DFT results

Calculations on alpha-PbO (P4/nmm) with r2SCAN+rVV10 yield an average volume per atom of 19.7 Å3/atom. In experiments on PbO (P4/nmm), the volume is 19.64 Å³/atom (2 K, diffraction).